Simulation summary

Within DFT-PBE, ordered Cs$_{0.5}$Rb$_{0.5}$Cl$_{4}$ (Pc) (-0.75% biaxial strain in the (100) plane) is found to have a total energy per atom referenced to zero strain of 0.239 meV atom⁻¹ and a mean in-plane stress (negative in compression) of -0.048 GPa. Within DFT-PBEsol, Pt2Co3Ni3 (P4mm) is found to have an average volume per atom of 11.7 Å^3/atom. AuCu (Amm2) was studied in WC, where its calculated energy band gap equals 0.00 eV. B2Te5 (I4/m) was studied in r²SCAN+D3(BJ) (remark: doubtful: it includes the strain energy of another functional's geometry), where its E$_{f}$ equals 0.16 eV/atom. wurtzite GaAs (-1.5% biaxial strain in the (0001) plane) was studied in RPBE, where its lowest zone-center optical phonon frequency (negative if imaginary) equals 57.67 cm⁻¹. Within rVV10, Pb$_{3}$SeO$_{6}$ (Cmcm) is found to have an average volume per atom of 19.5 Å^3/atom. Within PET-OMat-S (machine-learned potential), a two-dimensional (2D) nanosheet of NiCl$_{2}$ (+1.2% biaxial strain in its plane) (remark: without LO-TO splitting) is found to have a top zone-centre optical mode of 256 cm⁻¹. tetragonal Sr$_{2}$MgWO$_{6}$ was studied in DFT-r2SCAN, where its lowest zone-center optical phonon frequency (negative if imaginary) equals 27.12 cm⁻¹, its direction-averaged optical dielectric constant equals 4.050, its directionally averaged long-wavelength refractive index equals 2.013 and its birefringence Δn (n$_{e}$ − n$_{o}$) equals 0.011. Within DFT-r2SCAN, Pd4GeSi3 (Pm) (-3% biaxial strain in the (010) plane) is found to have a maximum distance from Pd to its first-shell neighbors of 2.946 angstrom and a strain along the (010) plane normal of 4.036 %. MgHfO$_{3}$ (R3c) was studied in MACE-MPA-0 (machine-learned potential), where its average volume per atom equals 11.7 Å^3/atom. HgCd$_{2}$S$_{2}$Se (Imm2) was studied in SevenNet-0+D3(BJ) (machine-learned potential), where its lowest zone-center optical phonon frequency (negative if imaginary) equals 21.73 cm⁻¹. Al$_{2}$AsBi (P3m1) was studied in DFT-PBE (remark: doubtful), where its Hill shear modulus equals 23.73 GPa, its E$_{VRH}$ equals 61.31 GPa, its elastic stiffness c11 equals 80.79 GPa, its elastic stiffness c12 equals 40.83 GPa, its elastic stiffness c13 equals 23.18 GPa and its elastic stiffness c33 equals 105.6 GPa. Ru$_{5}$Ni$_{3}$ (Im$\bar{3}$m) was studied in r²SCAN+rVV10, where its DOS within ~0.2 eV of E$_{F}$ equals 1.060 states/eV per atom, its spin polarization P close to the Fermi level equals 17.29 % and its maximum spin magnetic moment on a single atom equals 1.256 μB. Within r²SCAN+D3(BJ), ordered Zr$_{0.5}$Ti$_{0.5}$Cl$_{4}$ (P2) is found to have a d$_{min}$(Ti–first shell) of 2.179 angstrom and a maximum distance from Ti to its first-shell neighbors of 2.570 angstrom. Within DFT-PBEsol, chalcopyrite MgSiP$_{2}$ (+1.6% uniaxial strain along [001]) is found to have a lowest zone-center optical phonon frequency (negative if imaginary) of 113.7 cm⁻¹. Within r²SCAN+D3(BJ), β-GaSe (P63/mmc) is found to have an average volume per atom of 24.5 Å^3/atom. In the lab, it shows a volume of 24.24 Å³/atom (diffraction). NbP (I4$_{1}$md) (at 5 GPa) was studied in MACE-MPA-0 (machine-learned potential), where its lowest zone-center optical phonon frequency (negative if imaginary) equals 147.9 cm⁻¹. MnCoNi$_{2}$ (Pmmm) was studied in DFT-PBEsol, where its DOS within ~0.4 eV of E$_{F}$ equals 1.280 states/eV per atom and its maximum spin magnetic moment on a single atom equals 2.844 μB. InAlO3 (R3) (+0.75% biaxial strain in the (0001) plane) was studied in DFT (LDA), where its average volume per atom equals 10.7 Å^3/atom. Al8P3As5 (Cm) (Cm order with 54% unlike pairs) was studied in DFT-PBE, where its E$_{f}$ equals -0.53 eV/atom. Within DFT-PBEsol, ScIn$_{2}$GaO$_{6}$ (R3) is found to have an average volume per atom of 11.8 Å^3/atom. Sr$_{2}$HfTiO$_{6}$ (Amm2) (+1.5% biaxial strain in the (100) plane) was studied in MACE-MPA-0 (machine-learned potential), where its average volume per atom equals 13.7 Å^3/atom. MoRu$_{2}$Ir$_{2}$Al$_{4}$ (P3m1) (+3% uniaxial strain along [0001], other dimensions held) was studied in DFT-r2SCAN, where its mean distance to the closest neighbouring atom equals 2.508 angstrom, its d$_{min}$(Mo–first shell) equals 2.508 angstrom and its maximum distance from Mo to its first-shell neighbors equals 2.723 angstrom. BAl$_{2}$P$_{2}$As (Imm2) was studied in DFT-PBEsol (remark: doubtful), where its CBM effective mass equals 0.33 mₑ.